Simulation summary

Measurements on HgIn2Te4 (I-4) find a = 6.186, c = 12.37 Å (defect chalcopyrite, 298 K, structure assignment marked uncertain).
Q: What does GGA-PBE give for defect chalcopyrite HgIn2Te4?
A: The length of lattice vector a is 6.410 angstrom and the unit-cell parameter c is 12.692 angstrom.

Experimentally, NbRh3 (Pm-3m) has a = 3.865 Å (L1_2).
Q: What does GGA-PBEsol give for NbRh3 (space group Pm-3m, no. 221)?
A: The length of lattice vector a is 3.846 angstrom.

As measured, V2AlC (P63/mmc) has a = 2.914, c = 13.19 Å (211 MAX phase).
Task: estimate the HSEsol result for 211 MAX phase vanadium aluminium carbide.
Answer: length of lattice vector a 2.857 angstrom and unit-cell parameter c 12.918 angstrom

Experimentally, EuF2 (Fm-3m) has a = 5.808 Å (fluorite type (C1)).
Task: estimate the PBE+D3 result for cubic europous fluoride.
Answer: length of lattice vector a 5.836 angstrom

In the lab, Co4Nb2O9 (P-3c1) shows a = 5.177, c = 14.168 Å (Nb2Mn4O9 type).
Q: What does HSEsol give for Co4Nb2O9 (space group P-3c1, no. 165)?
A: The length of lattice vector a is 5.115 angstrom and the unit-cell parameter c is 13.961 angstrom.

Experiment gives La2MgTiO6 (P21/c) a = 5.564 Å (powder XRD, on the paper's own axes).
Q: What does revTPSS give for double perovskite lanthanum magnesium titanate?
A: The length of lattice vector a is 5.562 angstrom, the lattice parameter b is 5.583 angstrom, the unit-cell parameter c is 9.622 angstrom and the interaxial angle β is 125.21 °.

Q: What does r²SCAN give for Cs2Hg3I8 (space group Cm, no. 8)?
A: The length of lattice vector a is 7.524 angstrom, the lattice parameter b is 22.348 angstrom, the unit-cell parameter c is 7.924 angstrom and the interaxial angle β is 109.21 °.

When NaAsSe2 (Pbca) is measured, a = 5.83, b = 24.27, c = 11.82 Å (diffraction, on the paper's own axes).
Task: estimate the r²SCAN result for NaAsSe2 (space group Pbca).
Answer: length of lattice vector a 5.860 angstrom, lattice parameter b 24.466 angstrom and unit-cell parameter c 11.983 angstrom

When BaTiO3 (P4mm) is measured, a = 3.994, c = 4.038 Å (tetragonal, phase stable 263-397 K).
Task: estimate the BEEF-vdW result for tetragonal perovskite barium titanium oxide.
Answer: length of lattice vector a 3.993 angstrom and unit-cell parameter c 4.253 angstrom

Experimentally, BaSnS2 (P21/c) has a = 6.092, b = 12.162, c = 6.246 Å (monoclinic, P21/c setting, powder XRD, on the paper's own axes).
Q: What does B3LYP give for BaSnS2 (space group P21/c, no. 14)?
A: The length of lattice vector a is 6.289 angstrom, the lattice parameter b is 12.862 angstrom, the unit-cell parameter c is 6.417 angstrom and the interaxial angle β is 92.59 °.

Measurements on Al (Fm-3m) find a = 4.05 Å (fcc, 298 K, X-ray diffraction).
Q: What does LAK give for fcc aluminium?
A: The length of lattice vector a is 3.982 angstrom.

In the lab, Ba3Zr2S7 (P42/mnm) shows a = 7.056, c = 25.371 Å (153 K, diffraction).
Q: What does revTPSS give for Ba3Zr2S7 (space group P42/mnm)?
A: The length of lattice vector a is 7.116 angstrom and the unit-cell parameter c is 25.392 angstrom.